DFT results

- (11-20)-oriented trigonal AlAsInSb surface (space group P3m1, No. 156), 13.0 Å thick film: DFT (PBE) calculated VBM–CBM gap 0.82 eV
- Cu (space group Fm-3m), (001) surface, 14.3 Å film: r2SCAN meta-GGA calculated VBM–CBM gap 0.00 eV [experiment: bulk Cu (Fm-3m): band gap 0 eV (a metal, no gap)]
- (100)-oriented tetragonal cobalt hafnium silicide Co2HfSi2 surface (space group I4/mmm, No. 139), 7.4 Å thick film: PW91 calculated VBM–CBM gap 0.00 eV
- (100)-oriented orthorhombic Ag3PS4 surface (space group Pmn21, No. 31), 7.5 Å thick film: r2SCAN meta-GGA calculated VBM–CBM gap 2.43 eV [experiment: bulk Ag3PS4 (Pmn21): band gap 2.43 eV (powder, diffuse reflectance)]
- (100)-oriented tetragonal copper arsenide Cu2As surface (space group P4/nmm, No. 129), 5.6 Å thick film: DFT (PBE) calculated VBM–CBM gap 0.00 eV
- (100)-oriented tetragonal zirconium oxide ZrO2 surface (space group P42/nmc, No. 137), 9.0 Å thick film: DFT-LDA calculated VBM–CBM gap 2.99 eV [experiment: bulk ZrO2 (tetragonal, P42/nmc): band gap 5.8 eV]
- TaW2Mo2 (space group C2/m), (100) surface, 6.5 Å film: DFT (PBEsol) calculated VBM–CBM gap 0.00 eV
- AsN, isolated sheet: DFT-LDA calculated VBM–CBM gap 1.84 eV
- indium phosphide InP, (110) thin film, ~8 Å thick: AM05 calculated VBM–CBM gap 0.00 eV
- (11-20)-oriented trigonal ordered AlAs0.5P0.5 surface (space group P3m1, No. 156), 11.9 Å thick film: HSE06@PBE calculated VBM–CBM gap 2.31 eV
- (100)-oriented beta-Ga2O3 surface, 6.0 Å thick film: HSE06@PBE calculated VBM–CBM gap 3.97 eV [experiment: bulk Ga2O3 (β, C2/m): optical gap 4.7 eV (single crystal, (100) face, UV transmission)]
- rhombohedral magnesium cadmium zinc oxide Mg2CdZn3O6 (space group R3, No. 146): r2SCAN meta-GGA calculated VBM–CBM gap 1.75 eV